DFT results

monoclinic Na2Eu3 (C2/m, no. 12) by r2SCAN+rVV10 → volume 40 Å³ per atom
Rb3GdV2O8 (P-3m1) by r2SCAN meta-GGA (remark: the magnetic order is undecided) → largest atom-resolved magnetic moment 6.85 Bohr magnetons, volume magnetization μ0M 0.33 T, energy of the lowest non-ferromagnetic order relative to the ferromagnetic state 0.0 meV per magnetic atom
rhombohedral TmTa3S6 (R32, no. 155) by r2SCAN meta-GGA → ΔEf -1.5 eV/atom
Y3Si5 on Si, La first, 3/3 Sn in plane 1, doped to 3 × 10²⁰ cm⁻³ by DFT (PBEsol) → work of separation W_sep 2.73 J m-2, EF depth into the slab bands 0.00 eV
cubic K2SiF6 by r2SCAN+U, at the ground state's structure → Eu²⁺ 5d level depth below the CBM (est.) 0.86 eV
Cu(pyz)2(SnF6) by our DFT code (PBE-D4) → PLD 3.66 Å, −ΔE_ads(CO2) 57.9 kJ/mol, −ΔE_ads(C2H2) 62.7 kJ/mol
80 nm Ge layer doped with 2×10²⁰ cm⁻³ P on a substrate doped with 5×10¹⁷ cm⁻³ Ga after annealing at 690 °C for 200 s by VASP (LDA) → active surface doping concentration 4.20 10¹⁹ cm⁻³
beta-Li3TaO4 by r2SCAN meta-GGA → volume 9 Å³ per atom [experiment: volume = 9.43 Å³/atom (293 K, diffraction)]
monoclinic Cu4AuSc5O10 (C2/m, no. 12) by HSE06 hybrid DFT → ρ 5.34 g/cm^3, formation energy ΔEcp relative to the most competing phases 36 meV atom⁻¹
tetragonal La2Ru (I4/mcm, no. 140) by DFT (PBE) → net spin moment 0.0 Bohr magnetons per atom
defect chalcopyrite ZnGa2S4(100) by r2SCAN+rVV10 → surface energy σ 0.8 J m-2
tetragonal LaZrAs (I4/mmm, no. 139) by r2SCAN meta-GGA → ΔEf -1.1 eV/atom
F–Si–Si–Cl dimers at +1% strain by r2SCAN ΔSCF with a full core hole → right-atom Si 2p BE shift 0.73 eV
trigonal La2GeI2 (P-3m1, no. 164) by r2SCAN+rVV10 → ρ 5.33 g/cm^3, formation energy ΔEcp relative to the most competing phases -14 meV atom⁻¹, E_coh 4.57 eV/atom
orthorhombic HfPdGe (Pnma, no. 62) by r2SCAN+rVV10 → theoretical electronic band gap 0.0 eV
B2 ZrPd (Pm-3m) by r2SCAN meta-GGA → net spin moment 0.0 Bohr magnetons per atom
B1 MnO by r2SCANh → net spin moment 0.0 Bohr magnetons per atom
rhombohedral Tb2Ni3Ir (R-3m, no. 166) by r2SCAN meta-GGA → volume 16 Å³ per atom
trigonal BaLaAl4 (P-3m1, no. 164) by r2SCAN meta-GGA → ΔEf -0.4 eV/atom
WS2:Ta (N_Ta = 10^20.35 cm⁻³, T_growth = 700 °C, anion share = 0.6) by our DFT code (r2SCAN) (remark: an upper limit) → log10 of the number of compensating elementary charges per cm³ 12
NaAgSc2O4 (R-3m) by r2SCAN meta-GGA → ρ 4.89 g/cm^3, formation energy ΔEcp relative to the most competing phases 58 meV atom⁻¹, E_coh 5.67 eV/atom
Si_(1−x)Ge_x (x = 10%) doped with 10^19.25 cm⁻³ B and grown at 800 °C by our DFT code (r2SCAN) → log₁₀(p/cm⁻³) 19.25, acceptor level EA 0.0254 eV
Zn (P-3m1) by r2SCAN meta-GGA → net spin moment 0.0 Bohr magnetons per atom
tetragonal BaV2As2 (I4/mmm, no. 139) by r2SCAN meta-GGA → theoretical electronic band gap 0.0 eV